Calculated properties

Calculations on Al2SnTe (I-42d) (fixed Al2SnSe cell) with DFT (PBEsol) yield a bulk elastic modulus of 75 GPa.
With r2SCAN meta-GGA, we obtain for Al5Ni3 (C2/m) an average volume per atom of 12.9 Å³ per atom.
Calculations on MoN (Pnma) with DFT-LDA yield a D(E) averaged from about 0.4 eV below to about 0.4 eV above E_F of 0.416 states/eV per atom.
With MACE-MPA-0 (machine-learned potential), we obtain for C3Nb4V (P6_3/mmc) a C44 of 60.78 GPa, a Poisson's ratio (Voigt–Reuss–Hill average) of 0.371, a longitudinal wave velocity of the polycrystalline aggregate of 6.893 km s⁻¹, a v_t (polycrystal) of 3.118 km s⁻¹ and a Debye temperature from elastic constants of 444.9 K.
Calculations on CdV2Se4 (C2/m) (on the lattice of MgV2Se4) with r2SCAN meta-GGA yield an average nearest-neighbor distance ⟨d_NN⟩ of 2.516 Å and a mean distance d_avg of the 6 nearest atoms from the Cd site of 2.746 Å.
Calculations on CRu6Zr2 (Fm-3m) (fixed Ti2Ru6C cell) with DFT-LDA yield a D(E) averaged from about 0.2 eV below to about 0.2 eV above E_F of 0.761 states/eV per atom.
Calculations on Ba3Cu2P4 (C2/m) (fixed Ba3Ag2P4 cell) with DFT (PBEsol) yield a D(E) averaged from about 0.2 eV below to about 0.2 eV above E_F of 0.164 states/eV per atom.
Calculations on CuNb4Rh (Cmmm) with DFT (PBEsol) yield a reflectance at 589 nm of 60.90 %, an extinction coefficient k at 589 nm of 3.933, an index of refraction at 193 nm of 1.052 and an extinction coefficient k at 193 nm of 2.574.
Calculations on CdO2Sn (Imma) with DFT-LDA (remark: doubtful: it includes the strain energy of another functional's geometry) yield a formation energy per atom of -1.21 eV per atom.
With rev-vdW-DF2, we obtain for HfNbS6Sn (Cm) an average volume per atom of 21.6 Å³ per atom.
With HISS, we obtain for CoFe2NiPt (P4mm) a computed energy gap of 0.00 eV.
Calculations on F4Ge (C2/c) with HSE06+D3 yield an average volume per atom of 15.7 Å³ per atom. In experiments on F4Ge (I-43m), the volume is 16.50 Å³/atom (diffraction).
With r2SCAN+rVV10, we obtain for Hf5PbSe8 (C2/m) an average volume per atom of 23.1 Å³ per atom.
Calculations on BiF6NS2 (Cmmm) with PBE0 yield a computed energy gap of 3.73 eV.
With r2SCAN meta-GGA, we obtain for Al2GeSn5Ti4 (Cm) a ρ of 6.604 g/cm³, an average nearest-neighbor distance ⟨d_NN⟩ of 2.797 Å, a unit-cell parameter a of 7.773 Å, a unit cell dimension b of 7.945 Å, a c-axis lattice parameter of 7.673 Å and a β (conventional cell) of 104.7 deg.
With r2SCAN meta-GGA, we obtain for Mo2NbW (Fm-3m) (fixed NbWCr2 cell) a computed energy gap of 0.00 eV.